Simulation summary

* NaSnH (space group Ama2): r²SCAN Hill shear modulus 9.34 GPa, modulus of elasticity (Hill average) 24.33 GPa, νH 0.302, polycrystalline P-wave velocity 3.009 km/s, polycrystalline shear wave velocity 1.604 km/s, elastic-constant Debye temperature TD 191.1 K
* Cd₂ZnMgTe₄ (space group #8), (010) plane strained biaxially by +3%: LDA average volume per atom 31.9 Å³/atom
* D022 Ni₃V (space group #139): SG4 average volume per atom 10.8 Å³/atom [measured: volume = 11.31 Å³/atom (diffraction)]
* zinc metastannate (ZnSnO₃) (space group #12): r²SCAN average volume per atom 12.2 Å³/atom
* Cd₂MgSe₃ (space group #156): LDA theoretical energy gap 0.82 eV
* ordered In₀.₇₅Ga₀.₂₅N (space group #215): PBEsol bulk modulus 145 GPa
* Cu₂Sr (space group #227): revTPSS formation energy 0.16 eV per atom
* Ga₅NAs₄ (space group #44): HSE06 average volume per atom 20.1 Å³/atom
* SiS₂F₅ (space group #12): HSE06+D3(BJ) average DOS within approximately ±0.4 eV of the Fermi level 0.103 states/eV per atom, maximum zone-centre phonon frequency ω_max of the modelled cell 814.6 cm^-1
* Zn₂ScSbS₅O (space group #1): AM05 (remark: doubtful: it includes the strain energy of another functional's geometry) alloy formation enthalpy from the R3 parent compounds ScZn₂SbO₆ and ScZn₂SbS₆ 12.15 meV atom⁻¹
* Na4Ag2PSb (space group Amm2): r²SCAN formation energy -0.43 eV per atom
* IrLiS₂ (space group #166): HSE06 mass density 6.826 g cm⁻³, average distance from each atom to its closest neighbor 2.459 Å, cell parameter a 3.589 Å, c 17.23 Å, average of the 6 shortest interatomic distances from the Ir site 2.388 Å
* Cd₃Te₂Cl₂ (space group #199): PBEsol+D3 hole effective mass (harmonic mean over directions) 2.157 m_0
* CoPd7 (space group I4/mmm): EAM (force field) bulk modulus 200 GPa
* Au₂Ti₃Ta (space group #38): PET-OMAD-S (machine-learned potential) formation energy -0.28 eV per atom
* TiRuIrAl (space group F-43m): rev-vdW-DF2 bulk modulus 234 GPa